C2H3N3S (P21/c): theory against experiment

Volume
- calculated, r2SCAN+rVV10: 10.78 Å³/atom
- experiment: 11.33 Å³/atom (120 K, diffraction)